With r²SCAN+U, Reuss's bound at 300 K, we obtain for inverse spinel magnesium ferrite in Imma an incompressibility of 177 GPa. When MgFe2O4 (spinel, Fd-3m) is measured, the bulk modulus is 170.5 GPa (300 K, powder XRD equation of state).